Computed values

compound  space group  case  experiment  method  remark  result
Ti7W5  Cmmm  +1.5% biaxial strain in the (001) plane  -  DFT (PBEsol)  -  V/N 16.2 Å³/atom
Cs2AlGaC4O12  P-1  +2% uniaxial strain along [100], other dimensions held  -  RS-DDH  -  threshold energy for strong absorption (10 per micrometer) 8.892 eV; reflectance at 589 nm 4.589 %; index of refraction n for 589 nm light 1.545; imaginary part of the refractive index at 589 nm 0.000; index of refraction n for 193 nm light 1.650; imaginary part of the refractive index at 193 nm 0.000
CuCdHgGaS4  #82  -  -  PET-OMAD-S (machine-learned potential)  -  C44 31.73 GPa; VRH Poisson's ratio 0.350; polycrystalline longitudinal elastic wave velocity vl 4.223 km/s; polycrystalline shear wave velocity 2.027 km/s; θD from the mean sound velocity 244.3 K
Hf4TiN4  #87  -  -  PBEsol+DMFT  -  largest local d moment surviving at long times in the paramagnet 0.173 μ_B; maximum equal-time d-shell moment 1.503 μ_B; quasiparticle mass enhancement factor m*/mb 1.100
FeMoO4Cl  P4/nmm  -  -  sX-LDA  -  magnetic moment per atom 0.00 μB/atom
Mo5Ag3  Cmm2  -  -  hybrid DFT (HSE06)  -  density of states N(E) averaged over approximately EF ± 0.2 eV 0.548 states/eV per atom
NiCu6  #12  -  -  DFT (PBEsol)  -  density of states N(E) averaged over approximately EF ± 0.2 eV 0.434 states/eV per atom
CoAg  P4/nmm  -  -  MACE-MPA-0 (machine-learned potential)  without LO-TO splitting  highest phonon wavenumber at q = 0 (without LO–TO splitting) 216 cm^-1
Ga2Al6N4Sb3As  #8  uniaxial [010] strain of +4.5%  -  optB88-vdW  -  density of states N(E) averaged over approximately EF ± 0.4 eV 0.182 states/eV per atom
C7H8Se  #4  -  -  N12  doubtful  electron effective mass 1.73 mₑ
ScCuHf2N4  #63  -  -  DFT (PBEsol)  doubtful: the gap is so narrow that the bands may be inverted  electron effective mass 0.46 mₑ
cubic inverse perovskite Ca3GeO  -  +3% equibiaxial strain in (001), other strain components zero  Ca3GeO (Imma): optical gap 0.8 eV (from a Tauc plot for a direct gap, at room temperature, by diffuse reflectance, on a pressed powder)  hybrid DFT (HSE06)  -  calculated VBM–CBM gap 0.40 eV
Ni3AgCu2In2  #160  -  -  MACE-MPA-0 (machine-learned potential)  without LO-TO splitting  highest phonon wavenumber at q = 0 (without LO–TO splitting) 199 cm^-1
CrB  Cmcm  +3% shear strain between [001] and [010]  unstrained CrB (orthorhombic, Bf type, Cmcm): band gap 0 eV (metallic, no gap)  DFT (LDA)  -  calculated VBM–CBM gap 0.00 eV
HfV2SnS8  #10  ferromagnetic (001) sheets with alternating magnetization  -  HSE06+D3(BJ)  -  magnetic moment per atom 0.01 μB/atom
TiNbCo2Cu  #40  -  -  r²SCAN+rVV10  -  density of states N(E) averaged over approximately EF ± 0.4 eV 0.772 states/eV per atom
Te2SeSO8  #8  -  -  hybrid DFT (HSE06)  -  calculated minimum direct energy gap 4.446 eV
Os2Sb2TeS  #2  uniaxial [010] strain of -2.4%  -  MACE-MPA-0+D3(BJ) (machine-learned potential)  -  strain energy Es 7.358 meV/atom; axial stress under uniaxial loading (tensile positive) -4.871 GPa
Ag7Sn2  #164  -  -  LAK  doubtful: it includes the strain energy of another functional's geometry  ΔEf 0.14 eV atom⁻¹
Pb2HfTiO6  #225  -  -  DFT (r2SCAN)  -  hole effective mass mh* harmonically averaged over directions 0.478 mₑ
Hg3Sn3Se4Te2  #12  -  -  rMS-RPBEl  -  density of states N(E) averaged over approximately EF ± 0.4 eV 0.304 states/eV per atom
V9Se8  #1  -  -  PET-OMAD-S (machine-learned potential)  -  ΔEf -0.72 eV atom⁻¹
HfTi4N5  #139  -  -  DFT (r2SCAN)  -  calculated VBM–CBM gap 0.00 eV
Zr12Al5GaN6  #189  -  -  PET-OMat-S (machine-learned potential)  -  GH 81.89 GPa; VRH Young's modulus 202.5 GPa; C11 232.8 GPa; C12 78.53 GPa; C13 79.64 GPa; C33 212.9 GPa
La4ZnCdAs8  I-42m  +1.5% uniaxial strain along [100]  -  DFT (PBEsol)  -  V/N 24.0 Å³/atom
CuFePb  #129  -  -  rVV10  doubtful  MCA energy (positive for easy-axis anisotropy) -0.044 meV/atom; MAE density (easy axis if positive) -0.395 MJ/m³
Li2HgSiSe4  Ama2  -  -  DFT (PBEsol)  -  V/N 23.9 Å³/atom
V2N  #136  -  -  PBEsol+DMFT  -  largest local d moment surviving at long times in the paramagnet 0.240 μ_B; maximum equal-time d-shell moment 1.829 μ_B; quasiparticle mass enhancement factor m*/mb 1.348
V3PO7  #160  UUD spin structure  -  hybrid DFT (HSE06)  -  calculated VBM–CBM gap 2.93 eV
InCl  #225  -  InCl (P213): volume 29.56 Å³/atom (diffraction)  DFT (PBEsol)  -  V/N 30.8 Å³/atom
Nb2Co2SiGe  #115  uniaxial [001] strain of +1.2%  -  DFT (r2SCAN)  doubtful  hole effective mass mh* harmonically averaged over directions 0.573 mₑ
In4BPAs4  #44  -  -  DFT (PBEsol)  without LO-TO splitting  highest phonon wavenumber at q = 0 (without LO–TO splitting) 587 cm^-1